According to r2SCAN, Sc3Sb2Se in Immm, No. 71 has a volume of 24 Å³ per atom.
According to r2SCAN, zirconium monosulfide in F-43m, No. 216 has a volume of 23 Å³ per atom. When ZrS (P4/nmm) is measured, the volume is 19.88 Å³/atom (diffraction).
According to r2SCAN, K2PbCd2Te4 (potassium lead cadmium telluride) in C2/m, No. 12 (+2% axial strain in the [100] direction) has a volume of 36 Å³ per atom.
According to GFN1-xTB (tight binding), RhRu7 intermetallic in Fm-3m, No. 225 has a volume of 14 Å³ per atom.